In3GaAsSb3 (Pmm2), neutral Ga vacancy, 32-atom cell, from the pure elements
functional: SevenNet-0 (machine-learned potential)
defect formation enthalpy ΔH_f: 1.4 eV

LiAgTaNbO6 (R3)
functional: GGA-PBEsol
E_form: -2.3 eV/atom

Ag8SO3 (F-43m, No. 216)
functional: GGA-PBEsol
CBM effective mass: 0.45 mₑ

Ag-Cu-Sn compound AgCu2Sn (P-6m2, No. 187), (11-20) surface, 8.1 Å thick film
functional: r²SCAN
remark: doubtful: the cells may differ in a second way, such as a distortion that only some of them made, so their differences needn't come from the stated change
WF: 3.8 eV

Cd2Hg8S8TeSe (Pm, No. 6)
functional: LDA
volume per atom: 26 Å³ per atom

Y-Pb compound YPb3 (Pm-3m, No. 221), (111) surface, 14.1 Å thick film
functional: r²SCAN
WF: 3.7 eV

rock-salt CsCl (Fm-3m, No. 225), (110) surface, 7.3 Å thick film
functional: HSE
E_vac − E_VBM: 6.3 eV
experiment: CsCl (Pm-3m): ionisation energy = 7.71 eV (photoelectric threshold)

HfInC2 (P2/m)
functional: GGA-PBEsol
density: 10.14 g/cm³
mean NN distance: 2.313 Å
a-axis lattice constant: 5.658 Å
cell length b: 3.364 Å
c: 8.193 Å
angle between the a and c axes of the conventional cell: 91.23 degrees

hcp Li (P63/mmc), (0001) surface, 12.7 Å film
functional: GGA-PBEsol
remark: doubtful: it includes the strain energy of another functional's geometry
surface energy σ: 0.5 J/m²

In3GaPAs3 (Pmm2, No. 25)
functional: GGA-PBEsol
a-axis lattice constant: 4.176 Å
cell length b: 8.421 Å
c: 5.923 Å

ordered WSe1.5Te0.5 (P3m1, No. 156), substitutional Cr on the W site (next to 6 Se), 1-in-8 replacement
functional: SevenNet-l3i5 (machine-learned potential)
remark: doubtful: it includes the strain energy of another functional's geometry
ΔE_sub: 0.5 eV

tantalum tungsten molybdenum nitride Ta2W2MoN5 (P3m1, No. 156), neutral missing Ta atom (site 1 of 2), supercell size: 40 atoms, reference: pure elements
functional: GGA-PBEsol
defect formation enthalpy ΔH_f: 0.8 eV

A-type Sc2O3, (10-11) surface, 10.3 Å thick film
functional: HSE
E_vac − E_VBM: 3.1 eV

ordered Mg0.6Zn0.4O (I4/mmm, No. 139), (110) surface, 8.5 Å thick film
functional: GGA-PBEsol
E_vac − E_VBM: 5.0 eV

rutile-type CaBr2 (P42/mnm), (001) surface, 6.6 Å film
functional: r²SCAN
mean NN distance: 2.799 Å
z_max − z_min of the slab's atomic positions: 4.399 Å
min. internuclear distance: 2.791 Å

ordered W0.6Mo0.4 (C2/m, No. 12), (110) surface, 4.2 Å thick film
functional: GGA-PBEsol
surface energy σ: 3.4 J/m²

TiMo5 (P2/m), (100) surface, 8.3 Å film
functional: GGA-PBE
surface energy σ: 3.2 J/m²

2H-WSSe (P63mc), sheet, 1 layer
functional: LDA
calculated smallest direct gap: 1.784 eV
experiment: WSSe (alloy, P63/mmc): optical gap = 1.77 eV (1 layer, micro-photoluminescence peak)

ruthenium nickel germanide RuNiGe2 (Pmn21, No. 31), (010) surface, 5.6 Å thick film
functional: r²SCAN
WF: 4.7 eV

tetragonal SiS2, (110) surface, 10.0 Å thick film
functional: GGA-PBEsol
remark: doubtful: it includes the strain energy of another functional's geometry
surface energy σ: 0.7 J/m²

ScGe2SbS5 (P3m1, No. 156), nanosheet, 1-layer
functional: LDA
CBM effective mass: 1.34 mₑ

InGaSSe (P3m1, No. 156)
functional: PBE0@PBE
calculated band gap: 2.0 eV

cesium sodium scandium fluoride Cs2NaScF6 (Fm-3m, No. 225), (110) surface, 6.1 Å thick film
functional: GGA-PBE
remark: doubtful: it includes the strain energy of another functional's geometry
surface energy σ: 0.4 J/m²

Si3GeSn2 (I-4m2, No. 119), (100) surface, 6.2-Å-thick slab passivated with hydrogen
functional: PBE0@PBE
calculated smallest direct gap: 2.337 eV

tin platinum sulfide SnPtS4 (P2/m, No. 10), nanosheet, 2 layers thick
functional: HSE06@PBE
E_vac − E_VBM: 6.7 eV

awaruite (FeNi3)
functional: GGA-PBEsol
mean density of states in a window of roughly ±0.2 eV centred on E_F: 0.748 states/eV per atom
average Fermi velocity: 3.184 10⁵ m/s
spin polarisation in the vicinity of the Fermi level: -59.90 %
largest on-site spin moment: 2.832 μ_B
experiment: ordered moment = 3 μB (for Fe, ordered alloy, approximate value, neutron scattering)

LiH2N (Fddd, No. 70), substitutional Si on the N site, with 12.5% silicon
functional: LAK
calculated largest energy gap near the Fermi level: 1.689 eV
calculated HOMO-LUMO gap: 1.689 eV

BiSbTe3, neutral Bi-on-Sb antisite defect in a sheet, supercell size: 20 atoms, reference: pure elements
functional: GGA-PBE
defect formation enthalpy ΔH_f: -0.3 eV

ordered In0.5Ga0.5S (P-6m2, No. 187)
functional: HSE
calculated largest energy gap near the Fermi level: 1.910 eV
calculated HOMO-LUMO gap: 1.910 eV

Pd-Au compound PdAu (P2/m, No. 10), (001) surface, 4.6 Å thick film
functional: GGA-PBE
mean density of states in a window of roughly ±0.2 eV centred on E_F: 0.799 states/eV per atom

lithium titanium oxide LiTiO2 (P4/mmm, No. 123), (110) surface, 8.4 Å thick film
functional: GGA-PBEsol
surface energy σ: 1.0 J/m²

MgZnSi2O6 (R3, No. 146), substitutional vanadium on the Si site (site 1 of 2), with 25% vanadium
functional: GGA-PBEsol
a-axis lattice constant: 4.824 Å
c: 13.68 Å
mean distance between the dopant and its 6 nearest neighbours: 1.907 Å
relative change in volume per atom: 3.021 %